{"formula": "Ga", "sg": "Cmce", "case": "at 10 GPa", "xc": "r2SCAN meta-GGA", "remark": "without LO-TO splitting", "highest optical phonon frequency at Γ [1/cm]": 288, "experiment": "Ga (Cmce) at ambient pressure: highest zone-centre phonon 246 cm⁻¹ (Raman scattering)"}
{"formula": "GaAl2P3", "sg": "P3m1", "xc": "PET-OMAD-S (machine-learned potential)", "remark": "without LO-TO splitting", "highest optical phonon frequency at Γ [1/cm]": 433}
{"formula": "AuAg2Sb", "sg": "P-3m1", "xc": "PBEsol+D3(BJ)", "calculated band-gap energy [eV]": 0.00}
{"formula": "zinc-blende cadmium telluride", "case": "+2% biaxial (001) strain at constant perpendicular cell length", "xc": "Stillinger-Weber (force field)", "E(ε) − E(0) [meV per atom]": 5.355, "mean in-plane normal stress in the tension-positive convention [GPa]": 1.203}